Simulation summary

Compound  Symmetry  Method  Remark  Result  expt.
monoclinic Ca2Ir2ZnGa3  Cm  DFT-r2SCAN  -  avg. Bader charge (Ca) 1.40 e; avg. Bader charge (Ir) -1.59 e; avg. Bader charge (Zn) 0.05 e; avg. Bader charge (Ga) 0.11 e  -
tetragonal BaAg2SeS  I4cm  r2SCAN+rVV10  -  me* 0.21 m_0  -
monoclinic CuIn2Se4  C2/m  r2SCAN+rVV10  -  worst-axis ρ0λ 820 ×10⁻¹⁶ Ω m²  -
orthorhombic Zr2GaGe3  Amm2  DFT-r2SCAN  -  worst-axis ρ0λ 33.5 ×10⁻¹⁶ Ω m²  -
tetragonal SrMoO3  P4/mmm  r2SCAN+U  metallic, and in good metals electrons carry most of the heat  K/G 2.04; longitudinal wave velocity 7.12 km/s; S-wave velocity VS 3.88 km/s; average elastic wave velocity vm 4.33 km/s; θ_Debye 550 K; amorphous limit of the lattice thermal conductivity 1.5 W/m-K  SrMoO3 (Pm-3m): Debye temperature = 510 K (polycrystal, 89% dense, from elastic constants, ultrasonic pulse-echo sound speeds)
Rb3Bi2USe6  C2/m  r2SCAN+rVV10  -  highest spin moment in any atom-centred sphere 2.70 Bohr magnetons  -
Hf4Se5S  C2/m  DFT-r2SCAN  -  DOS at EF with SOC 0.21 per eV per atom  -
MgZr2Pd3  P-3m1  DFT-r2SCAN  -  reflection dip wavelength λ_dip 400 nm; reflectance at the dip 33 %  -